HfZrO4 [I41md] by r2SCAN -> r²SCAN energy gap without spin-orbit interaction 4.34 eV
LaO<sub>8</sub>S<sub>2</sub>Tl [R-3m, No. 166] by r2SCAN -> r²SCAN energy gap without spin-orbit interaction 5.00 eV
H<sub>6</sub>Na<sub>2</sub>Ni [Fm-3m, No. 225] by r2SCAN -> r²SCAN energy gap without spin-orbit interaction 3.43 eV
AcCeIN<sub>2</sub> [P2<sub>1</sub>/m, No. 11] by r2SCAN -> r²SCAN energy gap without spin-orbit interaction 1.49 eV
GaInS<sub>2</sub> [C2/c, No. 15] by r2SCAN -> r²SCAN energy gap without spin-orbit interaction 0.70 eV
Bi<sub>2</sub>K<sub>3</sub>O<sub>9</sub>Pa [P-3m1, No. 164] by r2SCAN -> r²SCAN energy gap without spin-orbit interaction 0.38 eV
Cs2KNbPo4 [I-42m] by r2SCAN -> r²SCAN energy gap without spin-orbit interaction 1.15 eV
C<sub>15</sub>H<sub>12</sub>Br<sub>2</sub>N<sub>2</sub> [P-1, No. 2] by r2SCAN -> r²SCAN energy gap without spin-orbit interaction 3.12 eV
BaBeCl4 [Pnna] by r2SCAN -> r²SCAN energy gap without spin-orbit interaction 6.01 eV
Rh<sub>5</sub>Sb<sub>5</sub>V<sub>4</sub> [I-4, No. 82] by r2SCAN -> r²SCAN energy gap without spin-orbit interaction 0.58 eV
K2BaZn2S4 [C2/m] by r2SCAN -> r²SCAN energy gap without spin-orbit interaction 2.53 eV
PdS<sub>4</sub>Sn [C2/m, No. 12] by r2SCAN -> r²SCAN energy gap without spin-orbit interaction 0.69 eV
Pd<sub>3</sub>Rb<sub>2</sub>Se<sub>4</sub> [Fmmm, No. 69] by r2SCAN -> r²SCAN energy gap without spin-orbit interaction 0.96 eV
Cd<sub>2</sub>Cl<sub>5</sub>Rb [Cmcm, No. 63] by r2SCAN -> r²SCAN energy gap without spin-orbit interaction 3.49 eV
C<sub>4</sub>H<sub>5</sub>ON<sub>2</sub>Br [P-1, No. 2] by r2SCAN -> r²SCAN energy gap without spin-orbit interaction 4.11 eV
AgBF<sub>6</sub>Rb<sub>2</sub> [P1, No. 1] by r2SCAN -> r²SCAN energy gap without spin-orbit interaction 3.71 eV
BiF<sub>3</sub>N<sub>2</sub> [P2<sub>1</sub>/m, No. 11] by r2SCAN -> r²SCAN energy gap without spin-orbit interaction 5.35 eV
AcInLi<sub>2</sub>O<sub>4</sub> [I-42m, No. 121] by r2SCAN -> r²SCAN energy gap without spin-orbit interaction 3.28 eV
MgAl2Si6O16 [P1] by r2SCAN -> r²SCAN energy gap without spin-orbit interaction 5.23 eV
F<sub>13</sub>KSb<sub>4</sub> [I-4, No. 82] by r2SCAN -> r²SCAN energy gap without spin-orbit interaction 5.29 eV
O<sub>4</sub>SnTi [Cmmm, No. 65] by r2SCAN -> r²SCAN energy gap without spin-orbit interaction 2.21 eV
BiBrCdO<sub>2</sub> [P2<sub>1</sub>/m, No. 11] by r2SCAN -> r²SCAN energy gap without spin-orbit interaction 3.08 eV [measured: BiBrCdO2 (alloy, I4/mmm): band gap 2.76 eV (nanostructure, diffuse reflectance)]
ReCO<sub>4</sub>N<sub>3</sub>H<sub>6</sub> [P-1, No. 2] by r2SCAN -> r²SCAN energy gap without spin-orbit interaction 4.00 eV
Br<sub>5</sub>Cs<sub>2</sub>Rb<sub>3</sub> [C2/m, No. 12] by r2SCAN -> r²SCAN energy gap without spin-orbit interaction 4.63 eV